{"formula": "Lu2Ni", "sg": "I4/mcm", "xc": "r2SCAN", "V/N [Å^3/atom]": 22}
{"formula": "CuCd₂I₅ (copper cadmium iodide)", "sg": "P2₁/m, No. 11", "xc": "r²SCAN+rVV10", "V/N [Å^3/atom]": 34}
{"formula": "RbWB₃O₈", "sg": "P1, No. 1", "xc": "r2SCAN", "V/N [Å^3/atom]": 15}
{"formula": "Li₄ZnN₂ (lithium zinc nitride)", "sg": "Immm, No. 71", "xc": "optB86b-vdW", "V/N [Å^3/atom]": 13}
{"formula": "CaAgAs", "sg": "Pnma", "xc": "r2SCAN", "V/N [Å^3/atom]": 21, "experiment": "CaAgAs (P-62m): volume = 21.32 Å³/atom (diffraction)"}
{"formula": "Sr3Cu2(CN2)N2", "sg": "C2", "xc": "r2SCAN", "V/N [Å^3/atom]": 16}
{"formula": "cesium magnesium bromide", "sg": "Pm-3m, No. 221", "xc": "r2SCAN", "V/N [Å^3/atom]": 31}
{"formula": "copper(I) iodide", "sg": "Cmcm, No. 63", "xc": "r²SCAN+rVV10", "V/N [Å^3/atom]": 27, "experiment": "CuI (F-43m): volume = 27.74 Å³/atom (diffraction)"}